Computed values

Crystal  Space group  Case  Theory  Remark  Volume [Å³/atom]  lab value
CoCu3  Cmme  -  PET-OMat-S (machine-learned potential)  -  11.6  -
Ge3Si3N8  Pm  -1.5% biaxial strain in the (100) plane  DFT-PBE  -  11.4  -
3C-Ag  -  -  DFT-PBE  -  17.8  volume = 17.06 Å³/atom (diffraction)
CsAg3O2  P-3m1  +0.8% biaxial strain in the (0001) plane  DFT-PBEsol  -  25.0  -
alpha-quartz SiO2  P3221  +1.2% biaxial strain in the (0001) plane  PET-MAD-S 1.6 (machine-learned potential)  -  12.9  unstrained SiO2 (P3121): volume = 12.58 Å³/atom (diffraction)
KLiNb2O6  R3  -  DFT-PBE  -  13.1  -
ordered GaP0.25As0.25Sb0.5  Pm  -  SevenNet-l3i5 (machine-learned potential)  -  25.6  -
SrFeNSe2  P4/mmm  -  DFT-PBE  -  19.2  -
Ir3Co  Cmmm  +2.25% biaxial strain in the (001) plane  DFT-PBEsol  -  13.7  -
Sr2BiNbO6  Amm2  -  SevenNet-0+D3(BJ) (machine-learned potential)  -  23.3  -
PtIrGeSi  Pmn2_1  -  CHGNet 0.3.0 (machine-learned potential)  -  15.7  -
NbW3Mo2  Amm2  +1.5% uniaxial strain along [010]  DFT-PBEsol  -  15.9  -
LiInPCl  R3m  -  PBE+D3(BJ)  -  22.2  -
VW2NbS8  Pmm2  +1.6% biaxial strain in the (010) plane  PBE+D3(BJ)  -  18.0  -
MoAg  Cmme  -  SevenNet-l3i5 (machine-learned potential)  doubtful: it relaxed to a cell whose proportions differ from the given one's by over 8%  16.8  -
ordered Sn0.3Ge0.3Si0.4  Imm2  +3.6% biaxial strain in the (100) plane  DFT-PBE  -  27.1  -
ordered CoSi0.25Ge0.75  R3  +3% biaxial strain in the (0001) plane  DFT-PBE  -  12.5  -
ordered InGa0.5Al0.5O3  P-6m2  +2.4% biaxial strain in the (0001) plane  PBE+D3(BJ)  -  11.9  -
ordered TiS1.25Se0.75  P3m1  P3m1 order with 25% unlike pairs  GFN1-xTB (tight binding)  doubtful: it relaxed to a cell whose proportions differ from the given one's by over 8%  17.8  -
Cd6S3SeTe2  P3m1  +1.5% biaxial strain in the (0001) plane  PET-MAD-S 1.6 (machine-learned potential)  -  29.4  -
Au2CuIn3Sn6  P3m1  -  PET-OMat-S (machine-learned potential)  -  26.0  -
ZnTe  P6_3mc  -  DFT-PBE  -  29.5  ZnTe (F-43m): volume = 28.08 Å³/atom (diffraction)
W2MoO9  P-3m1  -1.2% biaxial strain in the (11-20) plane  PET-OMat-S (machine-learned potential)  -  14.0  -
FeZnAsCl  Cm  +1.2% biaxial strain in the (001) plane  PBE+D3(BJ)  -  22.4  -